Calculated properties

Compound & Space group & expt. & Method & Calculated band gap [eV] \\
\hline
Cr$_{11}$Si$_{24}$Sb & F222 & - & r2SCANh & 0.00 \\
calcium nitride bromide & R$\bar{3}$m & - & HSE06 & 3.55 \\
AgCdAsO4 & Pnma & - & HSE06 & 2.42 \\
WSb2O6 & C2/m & WSb2O6 (P-1): band gap = 2.38 eV (nanostructure, UV-vis absorption edge of a suspension) & HSE06 & 2.52 \\